Computed values

crystal	symmetry	experiment	theory	result
Ba<sub>3</sub>SrSn<sub>2</sub>O<sub>8</sub>	Amm2	-	rigid-ion Morse (force field)	polycrystalline shear modulus in the Voigt-Reuss-Hill approximation 49.86 GPa; aggregate Young's modulus Y (VRH) 128.6 GPa; maximum phonon frequency at Γ (simulation cell) 818.2 cm-1; E<sub>mix</sub> (ref. Ba<sub>2</sub>SnO<sub>4</sub> and Sr<sub>2</sub>SnO<sub>4</sub>, both I4/mmm) 5.792 meV/atom; Poisson's ratio (Hill) 0.289; polycrystalline longitudinal sound velocity 5.130 km/s
CrFeCo<sub>2</sub>	I-4m2	-	MACE-MPA-0 (machine-learned potential)	polycrystalline shear modulus in the Voigt-Reuss-Hill approximation 82.90 GPa; aggregate Young's modulus Y (VRH) 213.9 GPa; C11 226.0 GPa; C12 157.9 GPa; C13 136.6 GPa; C33 217.7 GPa
zinc monoselenide	Fm-3m	ZnSe (F-43m): shear modulus = 29.1 GPa, Young's modulus = 67 GPa (polycrystal, standard CVD); ZnSe (sphalerite, F-43m): Poisson's ratio = 0.28 (CVD material)	MACE-MPA-0 (machine-learned potential)	polycrystalline shear modulus in the Voigt-Reuss-Hill approximation 36.27 GPa; aggregate Young's modulus Y (VRH) 92.98 GPa; C11 115.9 GPa; C12 48.54 GPa; C44 38.09 GPa; Poisson's ratio (Hill) 0.282
CsClF<sub>6</sub>	R-3	-	SevenNet-l3i5 (machine-learned potential)	polycrystalline shear modulus in the Voigt-Reuss-Hill approximation 5.03 GPa; aggregate Young's modulus Y (VRH) 13.21 GPa; C11 14.73 GPa; C12 6.95 GPa; C13 9.23 GPa; C33 36.73 GPa